Simulation summary

[HSE06@PBE] ordered Cd0.25Zn0.75S (P3m1): calculated minimum direct band gap = 2.692 eV [expt.: Cd0.25Zn0.75S (alloy, P63mc): band gap = 3.2 eV (film, optical absorption)]
[r2SCAN+D3(BJ)] Na2La2Si3O10 (I4/mmm), -2.4% equibiaxial strain in (001): calculated minimum direct band gap = 3.936 eV
[PBEsol0] HfPtSi (F-43m), on the lattice of TiPtSi: calculated minimum direct band gap = 3.823 eV
[HSE06@PBE] AlCl3 (C2/m), -2.25% biaxial strain in the (001) plane, other dimensions held: calculated minimum direct band gap = 6.643 eV
[PBEsol+U] CdZn2In2O6 (R3m): calculated minimum direct band gap = 0.669 eV
[DFT (PBE)] hafnium(IV) silicate (C2) (remark: doubtful): calculated minimum direct band gap = 4.729 eV
[HSE06@PBE] KNaSbNbO6 (F-43m), biaxially strained by +3% in the (110) plane, cell otherwise fixed: calculated minimum direct band gap = 3.406 eV
[HSE06@PBE] ordered GeSe0.5Te0.5 (Pmn21), +2.25% [001]/[010] shear strain: calculated minimum direct band gap = 0.967 eV
[HSE06 hybrid DFT] HfSn2Se6 (P-3m1): calculated minimum direct band gap = 1.527 eV
[HSE06@PBE] GeC3O8 (C2), biaxially strained by +4.5% in the (001) plane, cell otherwise fixed: calculated minimum direct band gap = 6.323 eV
[r2SCAN meta-GGA] LaYAl2O6 (P4/mmm), pressure: 7.5 GPa: calculated minimum direct band gap = 4.089 eV
[HSE06@PBE] Cs3TaNb2O9 (Cm), on the lattice of Rb3TaNb2O9: calculated minimum direct band gap = 3.989 eV
[DFT-LDA] Sr3Si2Sb4 (C2/c): calculated minimum direct band gap = 0.474 eV
[DFT (PBE)] rocksalt lead monosulfide: calculated minimum direct band gap = 0.493 eV [expt.: smallest direct gap = 0.41 eV (rocksalt, 300 K, direct)]
[r2SCAN meta-GGA] Cd3Se2Te (P3m1): calculated minimum direct band gap = 0.563 eV
[HSE06 hybrid DFT] Sc2InGaO6 (Cm), uniaxially strained by +1.5% along [010]: calculated minimum direct band gap = 4.600 eV